Computed values

[RPA@r2SCAN] V₆MnRu (P4/mmm, #123): formation energy per atom = -0.2 eV per atom
[DFT-PBEsol] BeZn3Te3S (R3m): calculated E_g = 1.2 eV
[DFT (LDA)] Ag₂HgSiO₄ (I4̄, #82): mean density of states in a window of roughly ±0.2 eV centred on E_F = 0.077 states/eV per atom
[HSE06+D3] Ti₃PtS₈ (R3̄m, #166), +4.5% biaxial strain in the (0001) plane, other dimensions held: calculated lowest direct band-gap energy E_dir = 1.257 eV, energy relative to the unstrained structure = 33.92 meV/atom, mean biaxial stress (tension positive) = 5.930 GPa
[DFT-PBEsol] NaLuTe₂ (R3̄m, #166): polycrystalline shear modulus in the Voigt-Reuss-Hill approximation = 20.70 GPa, VRH-averaged elastic modulus E = 51.42 GPa, c11 = 70.86 GPa, c12 = 18.41 GPa, c13 = 19.51 GPa
[PET-OMat-S+D3(BJ) (machine-learned potential)] Rb₂KNb₃O₉ (P3m1, #156): volume per atom = 14 Å^3/atom
[TPSS] Mg₂SnSe₄ (Fd3̄m, #227), +0.8% biaxial strain in the (001) plane: calculated E_g = 0.0 eV
[hybrid DFT (HSE06)] MgCd2ZnTe4 (R3m), R3m order with 10% unlike pairs: volume per atom = 33 Å^3/atom
[rVV10] C18H8N4O2 (C2/m), at 0.5 GPa: volume per atom = 9 Å^3/atom; vs observed: C18H8N4O2 (C2/m) at ambient pressure: volume = 10.04 Å³/atom (296 K, diffraction)
[SevenNet-l3i5 (machine-learned potential)] Zr₈SiC₃ (R3̄m, #166): volume per atom = 19 Å^3/atom
[DFT-PBEsol] Ba₂CuAgSb₂ (P6̄m2, #187), -2% uniaxial strain along [11-20]: volume per atom = 29 Å^3/atom
[PET-OMat-S+D3(BJ) (machine-learned potential)] MgCd₄SeTe₄ (R3m, #160): lowest optical phonon frequency at Γ (imaginary shown as negative) = 18.06 1/cm
[rigid-ion Morse (force field)] MgO (Pm-3m), at 12 GPa: volume per atom = 8 Å^3/atom; vs observed: MgO (Fm-3m) at ambient pressure: volume = 9.34 Å³/atom (diffraction)
[DFT-PBEsol] Hf₄C₂TeSe (P6̄m2, #187) (remark: without LO-TO splitting): ω_max(Γ) = 574 1/cm
[hybrid DFT (HSE06)] AuNi₂VS₄ (P4̄2m, #111) (remark: doubtful: it includes the strain energy of another functional's geometry): formation energy per atom = -0.7 eV per atom
[DFT-PBEsol] As₂TeO₆ (Cmce, #64): orientationally averaged effective hole mass (harmonic average) = 3.109 m0, median optical transition energy = 6.808 eV
[PET-OMat-S (machine-learned potential)] La4GeAsSe2 (P2/m): polycrystalline shear modulus in the Voigt-Reuss-Hill approximation = 33.96 GPa, VRH-averaged elastic modulus E = 86.12 GPa, ν (Hill average) = 0.268, longitudinal acoustic velocity (polycrystalline average) = 4.210 km/s, S-wave velocity of the polycrystalline material = 2.370 km/s, θ_D^el = 253.9 K
[WC] Hf2Ir2Co2ZnIn (P-4m2): net spin moment = 0.1 μ_B/atom
[BLYP] Pt₂PdNiSi₄ (Pm, #6): volume per atom = 16 Å^3/atom
[rVV10] CFN (I4mm, #107): electron effective mass = 0.79 m0
[evGW0@r2SCAN] KAg₃CdC₆N₆ (P312, #149): calculated E_g = 5.3 eV
[hybrid DFT (HSE06)] K₂In₂S₃Te (C2, #5), -1% biaxial strain in the (010) plane: volume per atom = 32 Å^3/atom
[SevenNet-l3i5 (machine-learned potential)] PdTl₂F₅ (P4/mmm, #123): compression modulus = 21 GPa
[r2SCAN+rVV10] Ti₂TaV₃C₄ (P3̄m1, #164): mean density of states in a window of roughly ±0.2 eV centred on E_F = 0.451 states/eV per atom, spin polarisation near the Fermi level = 19.63 %, maximum local spin moment = 0.842 μ_B